c-BN (110), 8.9 Å thick | PBE | E_vac − E_CBM: 4.36 eV; vs observed: BN (cubic, F-43m): electron affinity -0.3 eV
zinc-blende GaBi (110), 9.1 Å thick | PBE (remark: doubtful: the gap is so narrow that the bands may be crossed or inverted) | computed Eg^dir: 0.144 eV
zircon LuVO4 | HSE06 | computed largest spacing between adjacent energy levels near the Fermi level: 4.479 eV | computed HOMO-LUMO gap: 4.479 eV; vs observed: optical gap 3.76 eV (at an unstated temperature, by optical absorption, on a single crystal)
AlIn3N2As2 (space group P3m1) | RPBE | N(E) within ~0.4 eV of EF: 0.212 states/eV per atom
W2MoGe2Si4 (010) (space group C2/m), 4.6 Å thick | r²SCAN | computed energy gap: 0.00 eV
SnGe (space group F-43m), neutral Sn-on-Ge antisite, 32-atom cell | PBE | N(E) within ~0.4 eV of EF: 0.079 states/eV per atom
Al2O3 (010) (space group Pnnm), 9.7 Å thick | HSE06@PBE | ionization potential (IP): 8.81 eV
Sr2CuO3 (space group Immm) | PBEsol | N(E) within ~0.2 eV of EF: 0.115 states/eV per atom
rock-salt CsCl (001), 6.9 Å thick | HSE06@PBE | E_vac − E_CBM: 0.90 eV
MnO, (001) film, approximately 11 Å thick | PBEsol (remark: not the ground state) | total magnetic moment per atom: 2.42 μB per atom
BeF2 (space group P6_222) | PBE | computed energy gap: 8.18 eV
2H-TaS2, sheet, 2-layer stack | r²SCAN | N(E) within ~0.2 eV of EF: 0.727 states/eV per atom
Cu2Sb (space group P4/nmm), (001) surface, 18.5 Å film | PET-OMat-S (machine-learned potential) | surface energy γ: 0.56 J/m2
Ag2NiSn (100) (space group Pmn2_1), 9.1 Å thick | PBEsol | work function Φ: 4.60 eV
rhombohedral ZnIn2S4 | PBE+D3(BJ) | E_form: -0.66 eV per atom
ZrS2 (space group P-3m1), sheet, layer number N = 1 | HSE06@PBE | computed Eg^dir: 2.876 eV